Computed values

ReHgO4Cl (C2/m)
functional: r²SCAN+rVV10
Vzz at the Re nucleus: 7.69 ×10²¹ V/m²
Re quadrupolar asymmetry parameter ηQ: 0.09
magnitude of e²qQ/h at the Re site: 361 MHz
Re NQR frequency ν_NQR (highest line): 108 MHz
Vzz at the Cl nucleus: 23.7 ×10²¹ V/m²
Cl quadrupolar asymmetry parameter ηQ: 0.18

GaIr2Y3 (P4/mmm)
functional: r2SCAN
imaginary dielectric function ε2 (interband only) at 0.5 eV: 52
imaginary dielectric function ε2 (interband only) at 0.75 eV: 43
imaginary dielectric function ε2 (interband only) at 1 eV: 35
imaginary dielectric function ε2 (interband only) at 1.25 eV: 35
imaginary dielectric function ε2 (interband only) at 1.5 eV: 23
imaginary dielectric function ε2 (interband only) at 2 eV: 12

CaFe2O4-type Dy2BaO4
functional: r²SCAN shifted to the HSE06 gap
long-wavelength refractive index: 1.95
optical dielectric constant: 3.82
refractive index at 589 nm: 1.99
Δn (long-wavelength limit): 0.025
birefringence (λ = 589 nm): 0.027
constringence: 43

Y2Ir2Al (Immm)
functional: r2SCAN
Vzz at the Y nucleus: -6.75 ×10²¹ V/m²
Y quadrupolar asymmetry parameter ηQ: 0.25
Vzz at the Al nucleus: 4.92 ×10²¹ V/m²
Al quadrupolar asymmetry parameter ηQ: 0.52
magnitude of e²qQ/h at the Al site: 17.4 MHz
Al NQR frequency ν_NQR (highest line): 4.99 MHz

Al6Ag4Ca (P-6m2)
functional: r2SCAN
mean atoms-in-molecules (AIM) basin volume for Ca: 14.9 Å³
mean atoms-in-molecules (AIM) basin volume for Ag: 28.2 Å³
mean atoms-in-molecules (AIM) basin volume for Al: 12.3 Å³

BaFe2(PO4)2 (P1)
functional: r²SCAN+U
elastic stiffness C44: 35.8 GPa
elastic stiffness C55: 40.9 GPa
elastic stiffness C66: 50.0 GPa
elastic stiffness C14: -6.2 GPa
elastic stiffness C15: -0.4 GPa
elastic stiffness C16: 1.2 GPa

Be2TeSe (P-4m2)
functional: r2SCAN
effective mass of conduction electrons within the a–b plane: 0.29 m_0
c-axis electron effective mass: 0.63 m_0

USr2Tl2S6 (C2/m)
functional: r²SCAN+rVV10
average volume per atom: 29.5 Å^3/atom

Mg5MnO6 (C2/m)
functional: r²SCAN+U
elastic stiffness C44: 109 GPa
elastic stiffness C55: 109 GPa
elastic stiffness C66: 124 GPa
elastic stiffness C15: 20.9 GPa
elastic stiffness C25: -20.4 GPa
elastic stiffness C35: -0.3 GPa

CrTaSi4 (C2/m)
functional: r2SCAN
average volume per atom: 13.1 Å^3/atom

NpPr2O6 (Pnnm)
functional: r2SCAN
shortest Np–O bond length: 1.99 Å
shortest Pr–O bond length: 2.34 Å

AlZnCu2 (Pmm2)
functional: r2SCAN
λ at the reflectance dip: 650 nm
reflectance at the dip: 41 %

Sc6FeSn2 (P-62m)
functional: r2SCAN
formation energy from the elements: -0.45 eV/atom

Ti3Ir2Si3 (Cmcm), 193Ir Mössbauer spectrum
functional: r2SCAN
isomeric shift of iridium referred to Ir metal: 0.51 mm/s

Pd8InSn2 (C2/m)
functional: r2SCAN
C_abs/V of a small sphere in water (400–700 nm): 22 μm²/μm³
C_abs/V of a small sphere in water (700–1350 nm): 6.0 μm²/μm³

Pt8Cu2Sn (C2/m)
functional: r2SCAN
reflectivity at 450 nm: 61 %
reflectivity at 550 nm: 66 %
reflectivity at 633 nm: 69 %
reflectivity at 650 nm: 69 %

PdFe2Sr3O9 (P-3m1)
functional: r²SCAN+U
imaginary dielectric function ε2 (interband only) at 0.5 eV: 38
imaginary dielectric function ε2 (interband only) at 0.75 eV: 16
imaginary dielectric function ε2 (interband only) at 1 eV: 11
imaginary dielectric function ε2 (interband only) at 1.25 eV: 8.8
imaginary dielectric function ε2 (interband only) at 1.5 eV: 6.5
imaginary dielectric function ε2 (interband only) at 2 eV: 6.0

Pb2MnHF10 (P-1)
functional: r²SCAN+U
average volume per atom: 12.4 Å^3/atom

C8H6Cd2I4N4 (P21/c)
functional: r²SCAN+rVV10
calculated minimum direct band gap with spin-orbit coupling: 1.50 eV

In2Zr2Hf3 (C2/m)
functional: r2SCAN
Fermi-level DOS projected onto Hf 5d orbitals (per eV per Hf atom): 0.86
Fermi-level DOS projected onto Zr 4d orbitals (per eV per Zr atom): 0.76
Fermi-level DOS projected onto In 5s orbitals (per eV per In atom): 0.020
Fermi-level DOS projected onto In 5p orbitals (per eV per In atom): 0.34

GaSrO2Cl (C2/m)
functional: r2SCAN
hole eff. mass (b direction): 2.0 m_0
mh* along a: 16 m_0

SnRb2Cl6 (Fm-3m)
functional: r²SCAN+rVV10
average volume per atom: 27.9 Å^3/atom
experiment: volume 28.94 Å³/atom (diffraction)

Ir6Sn5B2 (P-62m)
functional: r2SCAN
worst-axis ρ0λ: 37.1 ×10⁻¹⁶ Ω m²

FeTlSe2 (C2/m)
functional: r²SCAN+rVV10
incompressibility: 26 GPa